Na3AgO3 (#136) was studied in DFT-PBEsol, where its ΔHf equals -1.05 eV per atom.
ZnSiN2 (#160) was studied in DFT-PBE, where its lowest q = 0 optical phonon frequency ν_opt (minus sign if imaginary) equals 165.1 cm-1.
Within MACE-MPA-0 (machine-learned potential), wurtzite BN (uniaxial ε_[11-20] = +3%, ε⊥ = 0) is found to have an energy relative to the unstrained structure of 13.02 meV per atom and a uniaxial stress (tension positive) of 23.00 GPa.
Experiment gives NaAgO (I4/mmm) a volume of 17.43 Å³/atom (diffraction). NaAgO (#139) was studied in SevenNet-0 (machine-learned potential), where its mean atomic volume equals 17.9 A^3/atom.